(100)-oriented tetragonal Cd2Zn3S4Se surface (space group I-4m2, tetragonal), 5.9 Å thick layer by N12 -> electron affinity 3.54 eV
(11-20)-oriented trigonal Al2BP2As surface (space group P3m1, trigonal), 3.7 Å thick layer by HSE06 (remark: doubtful: it includes the strain energy of another functional's geometry) -> specific surface energy 0.66 J/m²
tetragonal ordered TaW0.2Mo0.8 (space group P4/mmm, tetragonal) by EAM (force field) (remark: without LO-TO splitting) -> maximum zone-center phonon frequency (no LO-TO splitting) 219 cm⁻¹
(11-20)-oriented rhombohedral Hf3N4 surface (space group R-3m, rhombohedral), 8.5 Å thick layer by optB88-vdW (remark: doubtful: it includes the strain energy of another functional's geometry) -> specific surface energy 2.47 J/m²
orthorhombic Ag11CuSn3Sb (space group Pmm2, orthorhombic), substitutional Cd impurity at the Ag site (site 6 of 6), 1 out of 22 by r2SCAN+SOC -> mean density of states in a window of roughly ±0.4 eV centred on EF 0.249 states/eV per atom
Pd8Si2S (space group C2/m), (110) surface, 11.5 Å film by PBEsol -> mean density of states in a window of roughly ±0.2 eV centred on EF 0.494 states/eV per atom
MgO2 (space group Pa-3), Se substituting for O, 1 in 32 by HSE06 -> calculated widest gap in the density of states around EF 4.746 eV, calculated energy gap between occupied and unoccupied states 4.746 eV [expt.: MgO2 (Pa-3): optical gap = 4.41 eV (nanostructure, UV-Vis absorption)]
Sn5STe4 (space group R-3m), (11-20) surface, 4.4 Å film by r2SCAN -> ionisation energy 4.75 eV